Computed values

ZnSnO3 (C2/m)
functional: HSE06@PBE
theoretical smallest direct gap: 2.636 eV
experiment: ZnSnO3 (R-3): optical gap 3.7 eV (at an unstated temperature, by optical absorption)

2H-gallium monophosphide(101̄0) surface, 6.6 Å thick layer
functional: r²SCAN+D3(BJ)
theoretical smallest direct gap: 1.951 eV
experiment: GaP (wurtzite, P63mc): band gap 2.13 eV (nanostructure, 4 K)

tetragonal Li₂ClF (P4/mmm, tetragonal)
functional: DFT (PBEsol)
theoretical smallest direct gap: 6.391 eV

Janus SnSSe (P3m1, trigonal), 2D sheet, 3L
functional: DFT-LDA
theoretical smallest direct gap: 1.096 eV

rhombohedral AlB₄As₅(112̄0) surface (R3m, rhombohedral), 3.5 Å thick layer
functional: DFT (PBEsol)
theoretical smallest direct gap: 1.483 eV

scheelite-type yttrium vanadate(001) surface (I4₁/a, tetragonal), 8.5 Å thick layer
functional: revPBE
theoretical smallest direct gap: 2.657 eV
experiment: bulk YVO4 (I41/amd): band gap 3.8 eV

trigonal ordered ZnS₀.₅Se₀.₅(112̄0) surface (P3m1, trigonal), 5.8 Å thick layer
functional: HSE06@PBE
theoretical smallest direct gap: 3.612 eV

KSrCO3F (P-6m2), (11-20) surface, 10.5 Å film
functional: DFT (PBEsol)
theoretical smallest direct gap: 3.762 eV
experiment: bulk KSrCO3F (P-6m2): optical gap 6.36 eV (single crystal, UV transmission cut-off wavelength)

PbSnO2 (P4mm)
functional: r²SCAN+rVV10
theoretical smallest direct gap: 2.147 eV

α-trilithium nitride(112̄0) surface, 12.6 Å thick layer
functional: DFT (PBEsol)
theoretical smallest direct gap: 1.085 eV

SrZrO3 (Pnma), (001) surface, 8.6 Å film
functional: HSE06@PBE
theoretical smallest direct gap: 5.236 eV

monoclinic Sc₂TiSiO₇ (Cm, monoclinic)
functional: PW91
theoretical smallest direct gap: 4.190 eV

rhombohedral BiSbSe₂Te (R3m, rhombohedral), 2D sheet, 1 layer thick
functional: r²SCAN+rVV10
theoretical smallest direct gap: 1.371 eV
experiment: bulk BiSbSe2Te (alloy, R-3m): band gap 0.26 eV (5 K, onset of infrared transmittance)

monoclinic HfZrS₂Se₂ (Cm, monoclinic), 2D sheet, 2L
functional: HSE06@PBE
theoretical smallest direct gap: 1.404 eV

OsSnS (Pmn21), (100) surface, 7.6 Å film
functional: DFT (PBEsol)
remark: doubtful: the gap is so narrow that the bands may be crossed or inverted
theoretical smallest direct gap: 0.046 eV

rhombohedral TaSiC₂(112̄0) surface (R3m, rhombohedral), 6.4 Å thick layer
functional: r2SCAN meta-GGA
theoretical smallest direct gap: 0.548 eV

rhombohedral Sn₃S₅Se (R3, rhombohedral), 2D sheet, 2L
functional: HSE06@PBE
theoretical smallest direct gap: 2.144 eV

gamma-InSe (R3m), sheet, 3 layers
functional: DFT-LDA
theoretical smallest direct gap: 0.811 eV
experiment: bulk InSe (rhombohedral, R3m): smallest direct gap 1.35 eV

RbSO2F (P21/m)
functional: PBE0@PBE
theoretical smallest direct gap: 6.513 eV

rhombohedral AuInTe₂(112̄0) surface (R3m, rhombohedral), 6.8 Å thick layer
functional: DFT (PBEsol)
theoretical smallest direct gap: 0.313 eV

AlN, (001) film, about 10 Å thick, with In for the outermost Al
functional: DFT-LDA
theoretical smallest direct gap: 1.486 eV

trigonal In₂AlSb₃(112̄0) surface (P3m1, trigonal), 9.1 Å thick layer
functional: DFT-LDA
theoretical smallest direct gap: 0.996 eV

monoclinic ordered Bi₂Se₀.₅S₂.₅ (Pm, monoclinic), 2D sheet, 2L
functional: HSE06@PBE
theoretical smallest direct gap: 1.098 eV

Sb2Te3 (R-3m), sheet, 1 layer
functional: DFT-LDA
theoretical smallest direct gap: 0.910 eV